{"formula": "rhombohedral Bi2Se3", "xc": "PBE+D3(BJ)", "bulk elastic modulus [GPa]": 38, "measured": "bulk modulus 53 GPa (rhombohedral tetradymite, 300 K, high-pressure powder XRD)"}
{"formula": "ScCu2", "sg": "I4/mmm", "case": "at 10 GPa", "xc": "RPBE", "electronic density of states near the Fermi level (within about 0.2 eV) [states/eV per atom]": 0.380, "Fermi velocity averaged over the Fermi surface [10⁵ m/s]": 5.054}
{"formula": "Hf2CS MAX phase", "sg": "P63/mmc, #194", "xc": "GGA-PBEsol", "mass per unit volume [g/cc]": 11.50, "average nearest-neighbor distance [angstrom]": 2.364, "a-axis lattice constant [angstrom]": 3.344, "c [angstrom]": 11.96, "⟨dNN⟩ (Hf site, 3-fold coordination) [angstrom]": 2.274, "measured": "a = 3.36, c = 11.99 Å (MAX phase)"}
{"formula": "W2S3Se", "sg": "P3m1, #156", "xc": "LDA", "calculated electronic band gap [eV]": 0.75}
{"formula": "NaLiNb2O6", "sg": "R3, #146", "xc": "GGA-PBEsol", "me* [m0]": 1.19}
{"formula": "EuSr3Ta2O9", "sg": "P-3m1, #164", "xc": "PBE+U", "heat of formation [eV atom⁻¹]": -3.36}
{"formula": "RuNbO4", "sg": "Cmmm", "xc": "SCAN", "electronic density of states near the Fermi level (within about 0.2 eV) [states/eV per atom]": 0.344, "spin polarization ratio near the Fermi energy [%]": -66.94, "max. atomic spin moment ms [μ_B]": 0.959}
{"formula": "MgNi4O8", "sg": "R-3m, #166", "xc": "GGA-PBEsol", "net spin moment [μB/atom]": 0.15}
{"formula": "HoGdPt2Ge4", "sg": "C2/m, #12", "xc": "PBE+U", "heat of formation [eV atom⁻¹]": -0.84}
{"formula": "ScGe2SbTe5", "sg": "P3m1, #156", "case": "shear strain of +1.5% between the [1-100] and [0001] directions", "xc": "rVV10", "calculated electronic band gap [eV]": 0.41}
{"formula": "MoSeTe", "case": "isolated sheet, -2.4% in-plane biaxial strain", "xc": "GGA-PBEsol", "remark": "doubtful", "CBM depth below vacuum [eV]": 4.17}
{"formula": "t-ZrO2", "xc": "CHGNet 0.3.0 (machine-learned potential)", "cell volume per atom [Å^3/atom]": 11.7, "measured": "volume 11.16 Å³/atom (diffraction)"}
{"formula": "HgMnTe2", "sg": "P-4m2, #115", "xc": "GGA-PBE", "remark": "not the ground state", "heat of formation [eV atom⁻¹]": -0.13}
{"formula": "VN", "sg": "P63/mmc, #194", "xc": "PET-OMat-S (machine-learned potential)", "cell volume per atom [Å^3/atom]": 8.6, "measured": "VN (Fm-3m): volume 8.77 Å³/atom (diffraction)"}
{"formula": "NiAl3", "sg": "R-3m", "case": "-0.75% biaxial strain in the (0001) plane", "xc": "GGA-PBE", "electronic density of states near the Fermi level (within about 0.2 eV) [states/eV per atom]": 0.310, "Fermi velocity averaged over the Fermi surface [10⁵ m/s]": 7.166}
{"formula": "PtNiSi", "sg": "F-43m, #216", "xc": "GGA-PBE", "cell volume per atom [Å^3/atom]": 14.3}
{"formula": "Hf3TiN4", "sg": "Pm-3m, #221", "xc": "HSE", "calculated electronic band gap [eV]": 0.00}
{"formula": "Ge3Si3N8", "sg": "R3, #146", "case": "(0001)-plane biaxial strain: -4.5%, cell clamped out of plane", "xc": "PBE0@PBE", "calculated direct band gap [eV]": 6.008}
{"formula": "AlIn3As4", "sg": "P-43m, #215", "xc": "r²SCAN", "cell volume per atom [Å^3/atom]": 26.9}
{"formula": "BaInAs", "sg": "P3m1", "xc": "GW (G0W0@PBE)", "calculated electronic band gap [eV]": 0.91}
{"formula": "Sr2ZrRuO6", "sg": "I4/m", "case": "+1% uniaxial strain along [100]", "xc": "GGA-PBE", "electronic density of states near the Fermi level (within about 0.2 eV) [states/eV per atom]": 0.273, "spin polarization ratio near the Fermi energy [%]": -99.07, "max. atomic spin moment ms [μ_B]": 1.093, "energy relative to the unstrained structure [meV atom⁻¹]": 0.719, "uniaxial tensile stress (negative in compression) [GPa]": 1.775}
{"formula": "WTe2", "case": "isolated sheet, uniaxially strained in-plane by +1%, normal to a shortest lattice vector", "xc": "PET-OMat-S (machine-learned potential)", "energy relative to the unstrained structure [meV atom⁻¹]": 1.156, "uniaxial stress (tension positive) [N/m]": 1.019}
{"formula": "NiIn2", "sg": "P-3m1, #164", "xc": "GGA-PBE", "electronic density of states near the Fermi level (within about 0.2 eV) [states/eV per atom]": 0.586, "Fermi velocity averaged over the Fermi surface [10⁵ m/s]": 6.243}
{"formula": "demicheleite-(Cl) (BiSCl)", "sg": "Pnma", "case": "+3% biaxial strain in the (001) plane", "xc": "PBE+D3(BJ)", "a-axis lattice constant [angstrom]": 8.012, "unit cell dimension b [angstrom]": 4.107, "c [angstrom]": 9.387, "mass per unit volume [g/cc]": 5.946, "average nearest-neighbor distance [angstrom]": 2.717, "minimum first-shell coordination distance d_min of S [angstrom]": 2.623, "measured": "BiSCl (Pnma): a = 7.7, b = 4, c = 9.87 Å (diffraction, on the paper's own axes); unstrained BiSCl (Pnma): density 6.04 g/cm³ (298 K, X-ray)"}
{"formula": "YScGaN3", "sg": "P3m1, #156", "xc": "GGA-PBEsol", "cell volume per atom [Å^3/atom]": 11.6}
{"formula": "MnWO4", "sg": "P2/c", "case": "+3% biaxial strain in the (100) plane", "xc": "GGA-PBEsol", "me* [m0]": 1.67}
{"formula": "MgTiO3", "sg": "C2/m", "xc": "LDA", "me* [m0]": 1.51}
{"formula": "KH2PO3S", "sg": "Cm, #8", "case": "(100)-plane biaxial strain: +3%, cell clamped out of plane", "xc": "rSCAN", "calculated direct band gap [eV]": 5.107}
{"formula": "NiSi2", "sg": "Fm-3m", "case": "-1% uniaxial strain along [110]", "xc": "GGA-PBE", "electronic density of states near the Fermi level (within about 0.2 eV) [states/eV per atom]": 0.294, "Fermi velocity averaged over the Fermi surface [10⁵ m/s]": 6.528}
{"formula": "MnCoAs", "sg": "P4/nmm", "xc": "AM05", "remark": "doubtful", "electronic density of states near the Fermi level (within about 0.2 eV) [states/eV per atom]": 0.357, "spin polarization ratio near the Fermi energy [%]": -23.05}
{"formula": "Ga2AlBAs4", "sg": "P3m1, #156", "xc": "GFN1-xTB (tight binding)", "frequency of the lowest Γ-point optical mode (negative values denote imaginary frequencies) [cm^-1]": 33.13}
{"formula": "MnFeCo2Ni4", "sg": "Pmm2", "case": "+2% uniaxial strain along [100]", "xc": "MEAM (force field)", "energy relative to the unstrained structure [meV atom⁻¹]": 1.984, "uniaxial tensile stress (negative in compression) [GPa]": 2.866}